Calculated properties

[HSE06] LaLuO3 (space group No. 167): calculated smallest direct gap = 5.668 eV [experimental value: LaLuO3 (Pnma): optical gap = 5.6 eV (at an unstated temperature, on a single crystal)]
[HSE06] Sn2MgO3 (space group No. 31): calculated smallest direct gap = 2.103 eV, hole effective mass (harmonic mean over directions) = 0.521 m0, 50th-percentile optical transition energy = 4.809 eV
[r2SCAN+SOC] CaBeAsH (space group No. 156), in the CaBePH lattice: calculated smallest direct gap = 2.526 eV
[HSE06] Pb2Zr3O8 (space group No. 12), in the Ca2Zr3O8 lattice: calculated smallest direct gap = 4.092 eV
[PBEsol0] CsSnI3 (space group No. 63): calculated smallest direct gap = 3.175 eV
[DD-RSH-CAM] Cs2AuBi (space group No. 63), +3% biaxial strain in (001), no Poisson relaxation: calculated smallest direct gap = 1.268 eV
[PBEsol] Sr2Ca2Sb2S (space group No. 139): calculated smallest direct gap = 1.012 eV
[r2SCANh] Cs4CdZnGe2 (space group C2/m), -3% biaxial strain in the (001) plane: calculated smallest direct gap = 1.075 eV
[HSE06] Cu2GeS3 (space group Imm2), +3% biaxial strain in the (100) plane (remark: doubtful): calculated smallest direct gap = 0.778 eV [experimental value: unstrained Cu2GeS3 (Cc): band gap = 1.59 eV (exciton photoluminescence)]
[rVV10] C6H4F8N2O6 (space group No. 2), (100) plane strained biaxially by +0.8%: calculated smallest direct gap = 4.338 eV
[LDA] Sc2AlGaN4 (space group No. 6), under 20 GPa pressure: calculated smallest direct gap = 1.952 eV
[GW (G0W0@HSE06)] Na3LaAs2 (space group No. 164): calculated smallest direct gap = 2.262 eV